Calculated properties

- AgOsCa2O6 (space group Fm-3m): WC volume per atom 13.4 A^3/atom
- Zn2SnGeO6 (space group R3), +3% biaxial strain in the (0001) plane: PBE volume per atom 11.2 A^3/atom
- rock-salt nickel oxide: PET-OMat-S (machine-learned potential) (remark: not the ground state) volume per atom 9.4 A^3/atom; vs measured: volume = 9.12 Å³/atom (diffraction)
- tetragonal Ca2TiVO6 (space group P4/mmm), at p = 4.5 GPa: CHGNet 0.3.0 (machine-learned potential) volume per atom 11.3 A^3/atom
- hexagonal tantalum disilicide: PBEsol volume per atom 14.3 A^3/atom; vs measured: volume = 14.47 Å³/atom (diffraction)
- tetragonal Pb2SnSe2Te (space group I4mm): PET-MAD-S 1.6 (machine-learned potential) volume per atom 31.4 A^3/atom
- triclinic AlCu (space group P-1), -1% [001] uniaxial strain: CHGNet 0.3.0 (machine-learned potential) volume per atom 14.0 A^3/atom; vs measured: unstrained AlCu (C2/m): volume = 14.03 Å³/atom (diffraction)
- orthorhombic NbWO4 (space group Cmmm), at p = 6 GPa: PBEsol volume per atom 11.1 A^3/atom
- rhombohedral Al2NP (space group R3m), +1.6% [1-100] uniaxial strain: r2SCAN volume per atom 15.2 A^3/atom
- Ag2Sb (space group P4/nmm): PET-OMat-S (machine-learned potential) volume per atom 21.5 A^3/atom
- hexagonal SbBN2 (space group P-6m2): rVV10 volume per atom 12.6 A^3/atom
- rhombohedral KRbCr2O3 (space group R-3m): CHGNet 0.3.0 (machine-learned potential) volume per atom 30.0 A^3/atom
- tetragonal TaTiN2 (space group P4/mmm), +2.4% (001) biaxial strain: r2SCAN volume per atom 10.6 A^3/atom
- trigonal ZrSeS (space group P3m1): PBE+D3(BJ) volume per atom 23.4 A^3/atom
- rhombohedral NaAsS2 (space group R-3m), at p = 4.5 GPa: PBE+D3(BJ) volume per atom 18.2 A^3/atom; vs measured: NaAsS2 (P21/c) at ambient pressure: volume = 23.00 Å³/atom (diffraction)
- scheelite-type NaO4I: PBEsol+D3 volume per atom 13.6 A^3/atom; vs measured: volume = 14.18 Å³/atom (diffraction)